* rhombohedral PbZnSeTe (R3m): SevenNet-l3i5 (machine-learned potential) (remark: without LO-TO splitting) highest optical phonon frequency at Γ 178 cm⁻¹
* Si-III: PET-MAD-S 1.6 (machine-learned potential) (remark: without LO-TO splitting) highest optical phonon frequency at Γ 453 cm⁻¹ [experimental value: Si (diamond, Fd-3m): highest zone-centre phonon = 15.56 THz, or 519 cm⁻¹ (Raman spectroscopy)]
* HfGeO4 (C2/m): SevenNet-0 (machine-learned potential) (remark: without LO-TO splitting) highest optical phonon frequency at Γ 894 cm⁻¹
* cubic BaCaTi2O6 (Fm-3m), +1% biaxial strain parallel to (110): PBEsol (remark: without LO-TO splitting) highest optical phonon frequency at Γ 794 cm⁻¹
* tetragonal Ru3PtTiSi5 (P4mm): MACE-MPA-0 (machine-learned potential) (remark: without LO-TO splitting) highest optical phonon frequency at Γ 390 cm⁻¹
* tetragonal Ba2PbSn3O9 (P4/mmm): MACE-MPA-0 (machine-learned potential) (remark: without LO-TO splitting) highest optical phonon frequency at Γ 668 cm⁻¹
* trigonal K2GeF6, uniaxially strained by -1% along [0001]: PBEsol (remark: without LO-TO splitting) highest optical phonon frequency at Γ 583 cm⁻¹ [experimental value: unstrained K2GeF6 (P-3m1): highest zone-centre phonon = 630 cm⁻¹ (powder, Raman)]
* rhombohedral ordered Ge0.25Si0.75 (R3m), +1% biaxial strain parallel to (0001): Tersoff (force field) (remark: without LO-TO splitting) highest optical phonon frequency at Γ 506 cm⁻¹ [experimental value: Ge0.25Si0.75 (diamond-type random alloy, Fd-3m): highest zone-centre phonon = 502 cm⁻¹ (film, 300 K, Raman scattering)]
* 1T-SnSe2: vdW-DF (remark: without LO-TO splitting) highest optical phonon frequency at Γ 224 cm⁻¹
* monoclinic ordered Si0.5Ge2.5P4 (Pm): PET-MAD-S 1.6 (machine-learned potential) (remark: without LO-TO splitting) highest optical phonon frequency at Γ 508 cm⁻¹
* orthorhombic CdSnS2 (Pmm2), keeping the PbSnS2 lattice: PBEsol (remark: without LO-TO splitting) highest optical phonon frequency at Γ 161 cm⁻¹
* rock-salt TiN (Fm-3m), -1.5% biaxial strain parallel to (001): revPBE (remark: without LO-TO splitting) highest optical phonon frequency at Γ 539 cm⁻¹
* orthorhombic GaAlNSb (Pmm2): SevenNet-0 (machine-learned potential) (remark: doubtful: it relaxed to a cell whose proportions differ from the given one's by over 8%; without LO-TO splitting) highest optical phonon frequency at Γ 622 cm⁻¹
* tetragonal NiMn2Zn (P4/mmm): PBEsol (remark: without LO-TO splitting) highest optical phonon frequency at Γ 299 cm⁻¹
* trigonal Sc2InN3 (P-3m1), +2.4% biaxial strain parallel to (0001): PBE (remark: without LO-TO splitting) highest optical phonon frequency at Γ 576 cm⁻¹
* PbZnSe2 (R-3m), -3.6% biaxial strain in the (0001) plane, other dimensions held: PBEsol (remark: without LO-TO splitting) highest optical phonon frequency at Γ 180 cm⁻¹
* LiF (Fm-3m), +0.5% biaxial strain in the (001) plane: RPBE+D3 (remark: without LO-TO splitting) highest optical phonon frequency at Γ 263 cm⁻¹ [experimental value: unstrained LiF (Fm-3m): highest zone-centre phonon = 305.2 cm⁻¹]
* monoclinic ordered Sn0.75Si0.25O2 (C2/m), keeping the Ge3SiO8 lattice: PBE (remark: without LO-TO splitting) highest optical phonon frequency at Γ 936 cm⁻¹
* orthorhombic ordered Sn0.125Si0.875 (Amm2): r2SCAN (remark: without LO-TO splitting) highest optical phonon frequency at Γ 495 cm⁻¹
* w-BN, +1% biaxial strain parallel to (0001): r2SCAN (remark: without LO-TO splitting) highest optical phonon frequency at Γ 1132 cm⁻¹ [experimental value: unstrained BN (hexagonal, AA' stacking, P63/mmc): highest zone-centre phonon = 1367 cm⁻¹ (infrared spectroscopy)]
* RuO2 (P42/mnm), +1% uniaxial strain along [001]: r2SCAN (remark: without LO-TO splitting) highest optical phonon frequency at Γ 714 cm⁻¹ [experimental value: unstrained RuO2 (rutile, P42/mnm): highest zone-centre phonon = 716 cm⁻¹ (single crystal, B2g, highest of Raman-active modes only, Raman scattering)]
* rhombohedral HfVO4 (R-3m): MACE-MPA-0 (machine-learned potential) (remark: without LO-TO splitting) highest optical phonon frequency at Γ 559 cm⁻¹
* Ti3AlN (Pm-3m), +3% uniaxial strain along [110]: PBE (remark: without LO-TO splitting) highest optical phonon frequency at Γ 647 cm⁻¹
* tetragonal HfZr2NbO8 (I-4): MACE-MPA-0 (machine-learned potential) (remark: without LO-TO splitting) highest optical phonon frequency at Γ 651 cm⁻¹
* cubic LiMgAuSn (F-43m): PET-OMat-S (machine-learned potential) (remark: without LO-TO splitting) highest optical phonon frequency at Γ 288 cm⁻¹
* rhombohedral Li2PtPdZn4 (R-3m): PBEsol (remark: without LO-TO splitting) highest optical phonon frequency at Γ 417 cm⁻¹
* YInN2 (R-3m): PBE (remark: without LO-TO splitting) highest optical phonon frequency at Γ 528 cm⁻¹
* wurtzite InP, under +2.25% shear between [11-20] and [1-100]: GFN1-xTB (tight binding) (remark: without LO-TO splitting) highest optical phonon frequency at Γ 336 cm⁻¹ [experimental value: unstrained InP (zincblende, F-43m): highest zone-centre phonon = 308.2 cm⁻¹ (4.2 K, quoted from earlier work)]
* tetragonal Cs2PbCdBr6 (P4/mmm): PET-OMat-S (machine-learned potential) (remark: without LO-TO splitting) highest optical phonon frequency at Γ 150 cm⁻¹
* zinc-blende CdS, at a pressure of 1 GPa: PBEsol (remark: without LO-TO splitting) highest optical phonon frequency at Γ 240 cm⁻¹ [experimental value: CdS (F-43m): highest zone-centre phonon = 246 cm⁻¹ (film, 4.1 nm, 100 K, in situ resonant Raman)]
* tetragonal HfGeSi2O8 (I-4m2): SevenNet-l3i5 (machine-learned potential) (remark: without LO-TO splitting) highest optical phonon frequency at Γ 1045 cm⁻¹
* tetragonal InAlO3 (I4/mcm): PBEsol (remark: without LO-TO splitting) highest optical phonon frequency at Γ 880 cm⁻¹